DFT results

When AgPdMn<sub>2</sub>As<sub>2</sub> [P-4m2, no. 115] is calculated with PBEsol (remark: not the ground state), the atomic volume is 16.0 A^3/atom.
When CuS2 [Pa-3] is calculated with PET-OMat-S (machine-learned potential), the atomic volume is 16.4 A^3/atom. As measured, it has a volume of 16.17 Å³/atom (diffraction).
We ran MACE-MPA-0 (machine-learned potential) on WCrGe<sub>2</sub>Si<sub>2</sub> [Amm2, no. 38] and found that its atomic volume is 13.9 A^3/atom.
We ran PBEsol on B1 TaC and found that its atomic volume is 10.9 A^3/atom. When TaC (Fm-3m) is measured, the volume is 11.04 Å³/atom (diffraction).
We ran r2SCAN on ordered BeTe<sub>0.5</sub>Se<sub>0.5</sub> [P-4m2, no. 115] and found that its atomic volume is 19.9 A^3/atom.
When Pb3Se2Te [P21/m] is calculated with PBEsol, the atomic volume is 30.0 A^3/atom.
We ran PBE on K<sub>2</sub>TaNbO<sub>6</sub> [Fm-3m, no. 225] and found that its atomic volume is 13.1 A^3/atom.
When TaAs [I4<sub>1</sub>md, no. 109] is calculated with PBEsol, the atomic volume is 17.1 A^3/atom.
When Tl2WCl6 [Fm-3m] is calculated with PET-OMAD-S (machine-learned potential), the atomic volume is 25.2 A^3/atom.
When HfTiV<sub>2</sub>O<sub>8</sub> [Immm, no. 71] is calculated with PBE, the atomic volume is 10.9 A^3/atom.
We ran PBEsol on In<sub>4</sub>Te<sub>3</sub> [R-3m, no. 166] and found that its atomic volume is 29.5 A^3/atom. Experimentally, In4Te3 (Pnnm) has a volume of 31.62 Å³/atom (diffraction).
When In<sub>4</sub>SbAsP<sub>2</sub> [P-42m, no. 111] is calculated with LDA, the atomic volume is 27.7 A^3/atom.
When Sc3AlN4 [R-3m] is calculated with PET-OMat-S (machine-learned potential), the atomic volume is 10.8 A^3/atom.
When In<sub>2</sub>GaAlAs<sub>2</sub>N<sub>2</sub> [Pm, no. 6] is calculated with LDA, the atomic volume is 18.1 A^3/atom.
When ordered Al<sub>0.75</sub>Ga<sub>0.25</sub>As [P-43m, no. 215] is calculated with PBEsol+D3(BJ), the atomic volume is 22.6 A^3/atom.
We ran PBEsol on AlIn3P4 [P-43m] and found that its atomic volume is 24.0 A^3/atom.
When Cd<sub>2</sub>HfZrO<sub>6</sub> [R3, no. 146] is calculated with MACE-MPA-0 (machine-learned potential), the atomic volume is 13.3 A^3/atom.
We ran MACE-MPA-0 (machine-learned potential) on LaRu<sub>2</sub>P<sub>2</sub> [I4/mmm, no. 139] and found that its atomic volume is 17.6 A^3/atom.
When GaSb is calculated with rev-vdW-DF2, the atomic volume is 30.2 A^3/atom.
We ran rev-vdW-DF2 on Hf2TiS3Se3 [Cm] and found that its atomic volume is 22.4 A^3/atom.
We ran r2SCAN on Al2NP [P-4m2] and found that its atomic volume is 14.7 A^3/atom.
We ran r2SCAN on Zn<sub>7</sub>Ag [P-6m2, no. 187] and found that its atomic volume is 14.5 A^3/atom.
We ran SevenNet-l3i5 (machine-learned potential) on RbCd4As3 [C2/m] and found that its atomic volume is 28.4 A^3/atom. As measured, RbCd4As3 (R-3m) has a volume of 26.70 Å³/atom (200 K, diffraction).
When ordered Sn<sub>0.625</sub>Si<sub>0.375</sub> [P-43m, no. 215] is calculated with optB88-vdW, the atomic volume is 30.1 A^3/atom.